We ran r2SCAN meta-GGA on the (110) surface plane of CoB (I4_1/amd, no. 141) (4.1 Å slab) and found that its electron work function is 5.26 eV.
We ran PBEsol+SOC on the Sb_Sn defect in Al2SnWO8 (Cm, no. 8) (1 out of 4) and found that its net spin magnetic moment per cell is 0.953 μB, its largest atomic spin magnetic moment is 0.579 μB and its maximum magnitude of the site-projected orbital moment is 0.129 μB.
We ran DFT-LDA on the B_C defect in MgHf2C (R3m, no. 160) (1 out of 7) (remark: doubtful: it includes the strain energy of another functional's geometry) and found that its substitutional energy is 1.22 eV.
When Cd4ZnS4Te (R3m, no. 160) is calculated with PET-OMAD-S+D3(BJ) (machine-learned potential), the elastic stiffness coefficient c44 is 13.61 GPa, the ν_VRH is 0.378, the longitudinal acoustic velocity (polycrystalline average) is 3.970 km s⁻¹, the transverse elastic wave velocity in the polycrystal is 1.756 km s⁻¹ and the elastic-constant Debye temperature TD is 203.2 K.
We ran r2SCAN meta-GGA on the (010) surface plane of CuGaSTe (Cc, no. 9) (8.0 Å slab) and found that its conduction band minimum below the vacuum level is 3.71 eV.
When the N_O defect in Mg2HfO4 (Fd-3m, no. 227) (dopant: N, 3.12%) is calculated with MS0, the calculated largest Eg near the Fermi energy is 3.680 eV and the calculated HOMO-LUMO energy gap ΔEHL is 0.000 eV.
We ran r2SCAN meta-GGA on Ti4BiSb3 (R3, no. 146) and found that its N(E) within ~0.4 eV of EF is 0.583 states/eV per atom and its ΔE_mix vs. P213 TiBi and P213 TiSb is 5.700 meV/atom.
We ran r2SCAN meta-GGA on the (11-20) surface plane of CsLiSnCl6 (P312, no. 149) (6.5 Å slab) and found that its IP is 7.65 eV.
When the Sb_Nb defect in BaNbO3 (P6_3/mmc, no. 194) (1 out of 8) is calculated with BLYP (remark: doubtful: it includes the strain energy of another functional's geometry), the substitutional energy is 4.42 eV.
We ran r2SCAN meta-GGA on SrPtIn (Pnma, no. 62) and found that its cell volume per atom is 24.6 Å^3/atom.
We ran r²SCAN+SOC on the (100) surface of Fe5Ga (Cmmm) (3.9 Å film) and found that its N(E) within ~0.2 eV of EF is 0.703 states/eV per atom, its largest atomic spin magnetic moment is 2.983 μB and its maximum magnitude of the site-projected orbital moment is 0.056 μB.
When the neutral Po_i defect in RbIrPoO6 (P312, no. 149) (supercell size: 27 atoms, reference: pure elements) is calculated with HSE06 hybrid DFT (remark: doubtful: it includes the strain energy of another functional's geometry), the defect formation enthalpy ΔHf is 1.60 eV.
When the (110) surface plane of Ta3W4Mo (P4/mmm, no. 123) (9.0 Å slab) is calculated with DFT (PBEsol), the surface energy γ is 3.25 J/m2.
When the Si_As defect (site 2 of 5) in Ga3Al3PAs5 (P1, no. 1) (1 out of 10) is calculated with MS1 (remark: doubtful: it includes the strain energy of another functional's geometry), the substitutional energy is 2.15 eV.
We ran HSE06 hybrid DFT on Ba4Ru4AsP3 (I4mm) and found that its N(E) within ~0.4 eV of EF is 0.449 states/eV per atom and its ΔE_mix vs. P4/nmm BaRuP and P4/nmm BaRuAs is 1.553 meV/atom.
We ran PBEsol+DMFT on RuPb2 (P4_2/mnm, no. 136) and found that its largest persistent d-electron local moment in the paramagnet is 0.132 μB, its maximum equal-time d-shell moment is 1.468 μB and its quasiparticle mass renormalization is 1.170.
When the (001) surface plane of Pd6NiIn5 (Immm, no. 71) (6.5 Å slab) is calculated with DFT-LDA (remark: doubtful: it includes the strain energy of another functional's geometry), the surface energy γ is 1.13 J/m2.
We ran optPBE-vdW on the W_Ta defect in Ta4CuTe4Se4 (I-4m2, no. 119) (1 out of 8) and found that its substitutional energy is 0.71 eV.
We ran TM on the Ga_Zn defect (next to 8 Mg and 4 Zn) in Mg5Zn3 (C2/m, no. 12) (1 out of 12) (remark: doubtful: it includes the strain energy of another functional's geometry) and found that its substitutional energy is -0.18 eV.
We ran HSE06 hybrid DFT on the Sb_In defect in YInO3 (P6_3cm, no. 185) (1 out of 6) and found that its calculated largest Eg near the Fermi energy is 2.178 eV and its calculated HOMO-LUMO energy gap ΔEHL is 2.178 eV. In experiments on undoped YInO3 (P63cm), the band gap is 3.8 eV (powder, diffuse reflectance edge).
We ran r²SCAN+rVV10 on dugganite-type Pb3Mn3P2TeO14 (remark: not the ground state) and found that its largest atomic spin magnetic moment is 4.233 μB.
We ran r2SCAN meta-GGA on theta-CuGa2 and found that its a is 2.816 Å and its unit-cell edge length c is 5.745 Å. In the lab, it shows a = 2.83, c = 5.84 Å (tetragonal, 3-atom cell).
When a sheet of HfZrPtSe6 (Cm, no. 8) (N = 2 layers) is calculated with HSE06 hybrid DFT, the calculated lowest direct bandgap is 1.286 eV.
When AuTeH (P-1) is calculated with rVV10, the a is 4.120 Å, the unit-cell parameter b is 6.592 Å and the unit-cell edge length c is 6.674 Å.
We ran r²SCAN+rVV10 on the Li_Au defect in Mn2AuC (R-3m, no. 166) (dopant: Li, 14.3%) and found that its N(E) within ~0.4 eV of EF is 0.373 states/eV per atom, its spin polarisation of the electronic states near the Fermi level is -45.53 %, its net spin magnetic moment per cell is 39.31 μB and its largest atomic spin magnetic moment is 2.940 μB.
We ran r2SCAN meta-GGA on the neutral Vac_Cu defect (site 3 of 3) in Sr2Cu4AsSb3 (P-4m2, no. 115) (30-atom simulation cell) and found that its N(E) within ~0.4 eV of EF is 0.331 states/eV per atom.
When the Hf_V defect in LaVO4 (P2_1/c, no. 14) (1 out of 4) is calculated with HSE06 hybrid DFT, the substitutional energy is 1.43 eV.
When As substituting for N (site 1 of 2) in beta-Cr2N (P-31m) (11.1% As) is calculated with DFT (PBEsol), the N(E) within ~0.4 eV of EF is 0.996 states/eV per atom.
We ran HISS on CaNbSn (I4/mmm, no. 139) and found that its N(E) within ~0.4 eV of EF is 0.460 states/eV per atom.
We ran DFT (PBEsol) on a neutral Si vacancy (site 4 of 6) in Ge4Si3 (Cm) (42-atom cell, Ge-rich) (remark: doubtful: a label or description may not fit the structure that was computed) and found that its defect formation enthalpy ΔHf is 2.54 eV.
When a neutral Zn vacancy in BaCaZn2Ge2 (P-3m1) (24-atom cell) is calculated with r2SCAN meta-GGA, the N(E) within ~0.4 eV of EF is 0.270 states/eV per atom.
When the (010) surface plane of K2VCl3F (Immm, no. 71) (9.8 Å slab) is calculated with HSE06 hybrid DFT (remark: not the ground state), the IP is 4.42 eV.